Crystal, Symmetry, Case, Method, Remark, Result, experiment
HgMoO4, C2/c, +0.8% uniaxial strain along [100], r²SCAN, doubtful: two programs disagree under PBEsol, lattice parameter along the a axis 11.37 Å, "HgMoO4 (C2/c): a = 11.282, b = 6.055, c = 5.154 Å (structure determination, on the paper's own axes)"
As2Se3, Pnma, on the lattice of As2S3, PET-OMat-S+D3(BJ) (machine-learned potential), -, lowest zone-center optical phonon frequency (negative if imaginary) 17.02 1/cm, -
K2CdO2, I4/mmm, -, MACE-MPA-0 (machine-learned potential), -, bulk modulus K 28 GPa, -
Pd3MgCu2, P-3m1, on the lattice of Pd3AgCu2, HSE, -, electronic density of states near the Fermi level (within about 0.2 eV) 0.281 states/eV per atom, -
TiSe2, P6_3mc, -0.8% biaxial strain in the (0001) plane, HSE06+D3(BJ), -, cell volume per atom 20.4 Å^3/atom, unstrained TiSe2 (P-3m1): volume 21.80 Å³/atom (diffraction)
RuPt5, C2/m, -, LDA, -, heat of formation 0.00 eV atom⁻¹, -
Li3F2Cl, P-3m1, -, WC, -, cell volume per atom 11.0 Å^3/atom, -
AgMgSn, I4mm, -, GGA-PBEsol, -, Voigt–Reuss–Hill shear modulus 11.54 GPa; Young's modulus (Voigt–Reuss–Hill average) 32.59 GPa; C11 91.08 GPa; C12 34.63 GPa; C13 55.95 GPa; C33 81.36 GPa, -
CsKH2I4, I422, -, PET-MAD-S 1.6 (machine-learned potential), -, Voigt–Reuss–Hill shear modulus 4.76 GPa; Young's modulus (Voigt–Reuss–Hill average) 12.28 GPa; C11 17.08 GPa; C12 11.12 GPa; C13 5.98 GPa; C33 11.34 GPa, -
MnCuGa, P6_3/mmc, -, PET-OMat-S (machine-learned potential), -, cell volume per atom 13.4 Å^3/atom, -
BaPbSe2, P6_3/mmc, -, HSE, -, computed smallest direct gap 1.962 eV, -
Ta4Nb2C3, P31m, -, GGA-PBEsol, -, resistivity ρ at 300 K 18.4 μΩ cm, -
LaAu2Ga2, I4/mmm, -, r²SCAN, without LO-TO splitting, maximum zone-center phonon frequency (no LO-TO splitting) 220 1/cm, -
HfTaNb2N4, P4mm, -, PBEsol+DMFT, -, computed bandgap 0.00 eV, -
Sr2SeS2, C2/m, -, M06-2X, -, computed smallest direct gap 4.473 eV, -
TaMo, Fd-3m, -, HSE, -, computed bandgap 0.00 eV, -
MgCd2Hg2Te5, R3m, +2% biaxial strain in the (0001) plane, r²SCAN, -, E_strain 6.178 meV atom⁻¹; direction-averaged in-plane stress σ_ip (positive for tension) 1.379 GPa, -
ScIn3GaN5, R3m, -0.75% biaxial strain in the (0001) plane, PET-MAD-S 1.6+D3(BJ) (machine-learned potential), -, cell volume per atom 14.3 Å^3/atom, -
Ga3AlAsP3, Pmm2, -, AM05, -, heat of formation -0.41 eV atom⁻¹, -
CsKNaAu3Bi2, R3m, -, r²SCAN, -, m_h* (harmonic average over directions) 0.250 m₀; maximum phonon frequency at Γ (simulation cell) 160.1 1/cm; energy relative to the composition-weighted average of CsNa2Au3Bi2 and CsK2Au3Bi2 in their R-3m forms 11.52 meV atom⁻¹, -
rock-salt MgSe, -, -, RPA@r2SCAN, -, heat of formation -1.52 eV atom⁻¹, "formation enthalpy -272 kJ/mol (NaCl type (B1), 298 K)"
SnPbS2, R-3m, -, N12, -, cell volume per atom 25.1 Å^3/atom, -
CaBi2HfO6, R3, -3.6% biaxial strain in the (0001) plane, GGA-PBEsol, -, cell volume per atom 14.2 Å^3/atom, -
Al3PAs2, P3m1, +0.8% biaxial strain in the (0001) plane, DD-r2SCANH, -, computed bandgap 2.30 eV, -